Computed values

- strontium ruthenium oxide Sr2Ru3O8 (C2/m, monoclinic): HSE06 calculated band gap 1.90 eV
- Ta-Pd compound Ta3Pd2 (R-3m, rhombohedral): r2SCAN+rVV10 calculated band gap 0.00 eV
- Sc-Nb-Ni-Pb compound ScNbNi2Pb2 (R3m, rhombohedral): HSE06 calculated band gap 0.53 eV
- anticotunnite dirubidium sulfide, start: r²SCAN: GW (G0W0@r2SCAN) calculated band gap 4.06 eV
- NbICl3 (Immm, orthorhombic): HSE06 calculated band gap 1.99 eV
- AlF3 (Cmcm): HSE06 calculated band gap 10.26 eV [measured: AlF3 (R-3c): band gap 11.0 eV (approximate value)]
- La3SbO7 (Cmcm, orthorhombic): HSE06 calculated band gap 4.62 eV
- ZnGa2GeN4 (Pmn2_1, orthorhombic): DD-r2SCANH with spin-orbit coupling calculated band gap 3.74 eV [measured: ZnGa2GeN4 (alloy, P63mc): band gap 3.02 eV]
- alpha-beryllium dihydride: r2SCAN calculated band gap 6.00 eV
- calcium zirconium oxide Ca2ZrO4 (P4_122, tetragonal): r2SCANh calculated band gap 5.60 eV
- CaCe(PO4)2 (I-4m2, tetragonal): HSE06 calculated band gap 3.05 eV
- Ge3AsP2 (C2/m, monoclinic): HSE06 calculated band gap 1.06 eV